Computed values

RhMoVTa (space group F-43m) by hybrid DFT (HSE06) => atomic volume 14.9 Å³ per atom
D019 SnFe3 by DFT (PBEsol) => near-Fermi-level density of states (DOS, window half-width ≈ 0.2 eV) 0.643 states/eV per atom, electron spin polarization in an energy window around EF -8.10 %, largest local spin magnetic moment μ_spin 2.240 μB; vs lab value: ordered moment = 2.27 μB (single crystal, for Fe, 2 K, SQUID saturation magnetisation per Fe)
SnZn2SiAs4 (space group I-42m) by DFT (LDA) => elastic constant C44 51.47 GPa, Voigt-Reuss-Hill Poisson ratio ν_VRH 0.267, vL (polycrystal) 4.846 km/s, polycrystalline transverse sound velocity 2.732 km/s, Debye temperature ΘD from the average sound velocity 320.7 K
Ga2CdTi (space group P4/mmm) by RPA@r²SCAN => heat of formation -0.25 eV/atom